Calculated properties

* SnSSe, free-standing 2D crystal, +2.4% biaxial strain in its plane: DFT-PBEsol (remark: without LO-TO splitting) highest phonon wavenumber at q = 0 (without LO–TO splitting) 310 cm-1
* YNbO4 in Cmmm: PET-OMat-S (machine-learned potential) (remark: without LO-TO splitting) highest phonon wavenumber at q = 0 (without LO–TO splitting) 757 cm-1; vs lab value: YNbO4 (M fergusonite (monoclinic), C2/c): highest zone-centre phonon 815 cm⁻¹ (powder, Raman-active modes only, Raman spectroscopy)
* tetragonal PbTiO3 in P4mm, +0.8% biaxial strain in the (001) plane: PET-MAD-S 1.6 (machine-learned potential) (remark: without LO-TO splitting) highest phonon wavenumber at q = 0 (without LO–TO splitting) 687 cm-1; vs lab value: unstrained PbTiO3 (tetragonal, P4mm): highest zone-centre phonon 794 cm⁻¹ (single crystal, A1(LO3) mode, Raman)
* wurtzite InP in P63mc: DFT-PBE (remark: without LO-TO splitting) highest phonon wavenumber at q = 0 (without LO–TO splitting) 314 cm-1; vs lab value: InP (zinc blende (B3), F-43m): highest zone-centre phonon 306.9 cm⁻¹ (confocal micro-Raman)